Calculated properties

compound, symmetry, method, result, lab value
HgZnSe2, "I-42d, no. 122", HSE06, computed minimum direct band gap 1.00 eV, -
InAlO3, "Pnma, no. 62", HSE06, computed minimum direct band gap 4.40 eV; D_calc 5.32 g/cc; energy above the lowest-energy combination of other phases 9 meV/atom, -
Ag2MgGeS4, "I-4, no. 82", HSE06, computed minimum direct band gap 2.45 eV; computed E_gap with SO coupling 2.44 eV, -
tantalum pentoxide (Ta2O5), "C2/m, no. 12", HSE06, computed minimum direct band gap 3.65 eV; computed E_gap with SO coupling 3.10 eV; D_calc 7.45 g/cc; energy above the lowest-energy combination of other phases 13 meV/atom, "Ta2O5 (Amm2): band gap 4.0 eV (powder, diffuse reflectance); Ta2O5 (α, tetragonal): density 8.53 g/cm³ (X-ray)"
Ge7Se12F4, "P-4, no. 81", HSE06+D3, computed minimum direct band gap 2.64 eV; computed E_gap with SO coupling 2.47 eV; D_calc 4.68 g/cc; energy above the lowest-energy combination of other phases 18 meV/atom, -
GeTeSe, P-4, HSE06, computed minimum direct band gap 1.39 eV; computed E_gap with SO coupling 1.22 eV, -
CoAl3O6, "Pc, no. 7", HSE06, computed minimum direct band gap 4.23 eV, -
SrCa2CdO4, "R-3m, no. 166", HSE06, computed minimum direct band gap 4.15 eV; computed E_gap with SO coupling 4.00 eV, -
Cs7SiAs7SeS14, "P1, no. 1", HSE06, computed minimum direct band gap 2.75 eV, -
wurtzite-stannite CZTS, -, HSE06, computed minimum direct band gap 1.34 eV; computed E_gap with SO coupling 1.34 eV; D_calc 4.51 g/cc; energy above the lowest-energy combination of other phases 7 meV/atom, "Cu2ZnSnS4 (kesterite, I-4): density 4.6 g/cm³ (X-ray density from cell and atomic weights, approximate)"
Nb2O3(CO3)2, "C2/m, no. 12", HSEsol, computed minimum direct band gap 4.30 eV; computed E_gap with SO coupling 3.72 eV; D_calc 3.35 g/cc; energy above the lowest-energy combination of other phases -24 meV/atom, -
Sn2ClF5, "P1, no. 1", optB86b-vdW, computed minimum direct band gap 3.23 eV, -